{"compound": "CuCl", "space_group": "P4/nmm", "method": "HSE06", "theoretical band gap [eV]": 2.2, "measured": "CuCl (F-43m): band gap 3.39 eV (2 K)"}
{"compound": "Pt2PdNiSi4", "space_group": "Pm", "system": "+1% (001) biaxial strain", "method": "PBEsol", "theoretical band gap [eV]": 0.0}
{"compound": "MgZn5S3Se3", "space_group": "Pm", "method": "HSEsol", "theoretical band gap [eV]": 2.7}
{"compound": "CsCuF2", "space_group": "R-3m", "method": "r²SCAN+D3(BJ)", "theoretical band gap [eV]": 0.8}
{"compound": "ordered Sn0.5Si0.5O2", "space_group": "Imm2", "system": "at 7.5 GPa", "method": "HSE06", "theoretical band gap [eV]": 4.7}
{"compound": "TaVO5", "space_group": "I4mm", "method": "LAK", "theoretical band gap [eV]": 0.5}
{"compound": "InGaPSb", "space_group": "Pmm2", "system": "+1.2% biaxial strain in the (100) plane", "method": "PBE", "theoretical band gap [eV]": 0.0}
{"compound": "CaMgSeTe", "space_group": "R3m", "method": "PBE0@PBE", "theoretical band gap [eV]": 3.3}